Computed values

| Crystal | Symmetry | Case | Method | Remark | Result | experiment |
|---|---|---|---|---|---|---|
| VRu₂NiSi₂ | #26 | - | SevenNet-0 (machine-learned potential) | - | mean atomic volume 13 Å³ per atom | - |
| In4GaPAs4 | I-4m2 | - | GGA-PBEsol | - | mean atomic volume 27 Å³ per atom | - |
| Ga₂BAs₃ | #44 | -3% biaxial strain in the (010) plane, other dimensions held | GGA-PBEsol | - | calculated minimum direct band gap 0.650 eV | - |
| VC | #194 | started as NiAs type | GFN1-xTB (tight binding) | - | energy difference ΔE vs. the rock salt (B1) structure 139.3 meV atom⁻¹ | - |
| Ge₃Si | #115 | -0.75% uniaxial strain along [100] | GGA-PBE | - | c lattice constant 5.697 angstrom; mass per unit volume 4.464 g cm⁻³; mean distance to the closest neighbouring atom 2.447 angstrom; shortest Ge–neighbor distance in the first coordination shell 2.435 angstrom; longest center-to-vertex distance in the Ge coordination polyhedron 2.482 angstrom; mean lateral strain ε_lat 0.140 % | - |
| cubic ZnS | - | - | PW91 | - | Voigt–Reuss–Hill shear modulus 33.57 GPa; isotropic Young's modulus in the Voigt–Reuss–Hill (VRH) scheme 86.95 GPa; elastic tensor component C11 98.21 GPa; elastic tensor component C12 56.91 GPa; elastic tensor component C44 46.50 GPa | shear modulus = 31.2 GPa (β), Young's modulus = 87.6 GPa, C11 = 107.9 GPa (cubic, single crystal, 298 K), C12 = 65 GPa (cubic, single crystal), C44 = 44.6 GPa (cubic) |
| MgZnSi₂O₆ | #8 | - | GGA-PBEsol | - | cell parameter a 12.73 angstrom; unit-cell parameter b 2.898 angstrom; c lattice constant 5.608 angstrom; mass per unit volume 3.941 g cm⁻³; mean distance to the closest neighbouring atom 1.706 angstrom; β (conventional cell) 100.0 degrees | - |
| ZrNiSi2 | P4/mmm | on the lattice of TiNiSi2 | GGA-PBEsol | - | mean distance to the closest neighbouring atom 2.571 angstrom; ⟨d_NN⟩ (Zr site, 12-fold coordination) 2.603 angstrom | - |
| HfCl₃ | #193 | at 0.5 GPa | r2SCAN+D3(BJ) | - | cell parameter a 6.235 angstrom; c lattice constant 5.892 angstrom; mass per unit volume 4.769 g cm⁻³; mean distance to the closest neighbouring atom 2.507 angstrom; shortest Cl–neighbor distance in the first coordination shell 2.507 angstrom; longest center-to-vertex distance in the Cl coordination polyhedron 2.507 angstrom | - |
| YGa₃ | #194 | - | SevenNet-0 (machine-learned potential) | - | mean atomic volume 20 Å³ per atom | - |
| MgAl | R-3m | - | optB88-vdW | - | density of states within about 0.2 eV of the Fermi energy 0.388 states/eV per atom | - |
| NaCuS | #129 | +3% biaxial strain in the (001) plane, other dimensions held | LDA | - | lowest ω_opt(Γ) (< 0 if imaginary) 69.79 cm⁻¹ | - |
| HfZr2TiSe8 | Amm2 | - | GGA-PBEsol | - | calculated minimum direct band gap 0.541 eV | - |
| BaSrNb₂O₆ | #123 | - | GGA-PBE | doubtful | density of states within about 0.2 eV of the Fermi energy 0.262 states/eV per atom | - |
| VPtSe2Te2 | P2/m | - | r2SCAN+rVV10 | doubtful: it includes the strain energy of another functional's geometry | E_f -0.5 eV/atom | - |
| TiF₂Cl₂ | #65 | -1% biaxial strain in the (010) plane | r2SCAN+D3(BJ) | doubtful | hole effective mass m_h* harmonically averaged over directions 1.487 m_e | - |
| CuIn₄GaS₈ | #216 | -1% biaxial strain in the (111) plane | GGA-PBE | - | density of states within about 0.4 eV of the Fermi energy 0.078 states/eV per atom; strain energy per atom 2.124 meV atom⁻¹; average in-plane stress (tensile positive) -1.389 GPa | - |
| Rb₂V₄O₉ | #84 | - | r²SCAN | - | maximum site-projected spin moment 1.050 μB | - |
| W4Mo3 | Fmm2 | -1.5% biaxial strain in the (001) plane, other dimensions held | EAM (force field) | - | strain energy per atom 15.80 meV atom⁻¹; average in-plane stress (tensile positive) -11.06 GPa | - |
| Ga₃B₂P₃Sb₂ | #160 | at 4 GPa | GGA-PBE | - | cell parameter a 3.741 angstrom; c lattice constant 47.16 angstrom; mass per unit volume 4.944 g cm⁻³; mean distance to the closest neighbouring atom 2.236 angstrom | - |
| Al₈C₃Sn₃ | #12 | - | LDA | doubtful | density of states within about 0.4 eV of the Fermi energy 0.255 states/eV per atom | - |
| Na₂GeO₃ | #36 | at 10 GPa | PET-MAD-S 1.6+D3(BJ) (machine-learned potential) | - | mean atomic volume 12 Å³ per atom | Na2GeO3 (Cmc21) at ambient pressure: volume = 13.83 Å³/atom (diffraction) |
| ZrSn₃S₈ | #166 | - | GGA-PBE | - | lowest ω_opt(Γ) (< 0 if imaginary) -25.83 cm⁻¹ | - |
| NbZr₃Si₂Ge₂ | #6 | - | PET-MAD-S 1.6 (machine-learned potential) | - | bulk modulus B_0 131 GPa | - |
| PbHgSTe | #25 | - | LDA | - | mean atomic volume 28 Å³ per atom | - |
| Zr₃MoN₄ | #65 | - | GGA-PBEsol | - | mean atomic volume 11 Å³ per atom | - |
| AlBNP | P-6m2 | - | PET-OMat-S+D3(BJ) (machine-learned potential) | - | lowest ω_opt(Γ) (< 0 if imaginary) 47.28 cm⁻¹ | - |
| Co₂B | #140 | +3% biaxial strain in the (001) plane | GGA-PBE | doubtful | strain energy per atom 20.11 meV atom⁻¹ | - |
| Al2PSb | P3m1 | - | GGA-PBE | - | E_f -0.3 eV/atom | - |
| TaNbSb₂ | #44 | - | PET-OMAD-S (machine-learned potential) | - | bulk modulus B_0 140 GPa | - |
| SnGeSeS3 | P1 | - | r2SCANh | - | calculated energy band gap 2.8 eV | - |
| TiMo2B6 | R-3m | - | r²SCAN | doubtful: it includes the strain energy of another functional's geometry | E_f -0.6 eV/atom | - |